Calculated properties

Task: estimate the r²SCAN+rVV10 result for a neutral S-site vacancy (VS) (next to 3 Ta) in MoTaS$_{4}$ in P$\bar{6}$m2 (24-atom supercell, referenced to the pure elements) (remark: doubtful: it includes the strain energy of another functional's geometry).
Answer: defect formation energy 2.99 eV

Q: What does PBEsol give for α-Bi2Pd in C2/m?
A: The volume is 24.8 Å3/atom.
Measurements on it find a volume of 24.95 Å³/atom (diffraction).

Q: What does r²SCAN+D3(BJ) give for beta-BiI in C2/m?
A: The volume is 40.9 Å3/atom.
In the lab, it shows a volume of 39.78 Å³/atom (diffraction).

Q: What does LDA give for Cu4BiSb3S8 in Pm (remark: doubtful: it includes the strain energy of another functional's geometry)?
A: The formation enthalpy is -0.36 eV/atom.

Q: What does rev-vdW-DF2 give for an atomically thin sheet of Cr$_{2}$SOBr$_{2}$ (remark: doubtful: it includes the strain energy of another functional's geometry)?
A: The mixing energy relative to isostructural CrSBr and CrOBr sheets is 181.0 meV atom⁻¹.

Task: estimate the r2SCAN result for Hf at the Mg position (HfMg) in C15 MgZn$_{2}$ (substitution level 1/8).
Answer: DOS near E$_{F}$ (about ±0.4 eV) 0.288 states/eV per atom

Task: estimate the PBE result for the rocksalt potassium chloride (110) surface in Fm$\bar{3}$m (film thickness 13.5 Å) (remark: doubtful).
Answer: mean nearest-neighbor separation 3.114 angstrom

Task: estimate the MEAM (force field) result for Fe$_{3}$Ni$_{2}$ in Immm (remark: doubtful: it relaxed to a cell whose proportions differ from the given one's by over 8%).
Answer: lowest optical phonon frequency at Γ (imaginary shown as negative) 122.0 cm-1

Q: What does PET-OMAD-S (machine-learned potential) give for the (010) surface of Cd4SSe3 in Cm (6.4 Å film)?
A: The surface energy γ is 0.34 J/m².

Q: What does PBEsol give for a neutral C interstitial in TaNbCN in R3m (28-atom cell)?
A: The largest displacement of a host atom is 1.131 angstrom.

Task: estimate the PBE result for Ti5Nb2N7 in C2/m.
Answer: DOS near E$_{F}$ (about ±0.4 eV) 0.441 states/eV per atom

Task: estimate the PBE result for a (110)-oriented slab of YCu (approximately 7 Å thick, with Zr on the outermost Y sites).
Answer: magnetization M 0.22 μ_B/atom

Q: What does RPBE give for the (110) surface of CdO in F-43m (10.8 Å film)?
A: The valence band maximum below the vacuum level is 5.55 eV.

Task: estimate the LDA result for an atomically thin sheet of 3R-tungsten disulfide (4-layer slab) (remark: doubtful).
Answer: valence band maximum below the vacuum level 5.14 eV
As measured, WS2 (R3m) has an ionisation energy of 5.74 eV (film, 1 layer).

Task: estimate the PBE+D3(BJ) result for the (001) facet of cesium triiodide (CsI$_{3}$) in Pnma (film thickness 10.1 Å).
Answer: electron affinity 4.06 eV

Q: What does HSE06@PBE give for an atomically thin sheet of antimonselite (antimony selenide) (2-layer slab)?
A: The calculated minimum direct energy gap is 1.378 eV.
In experiments on bulk Sb2Se3 (orthorhombic, Pnma), the smallest direct gap is 1.17 eV (298 K).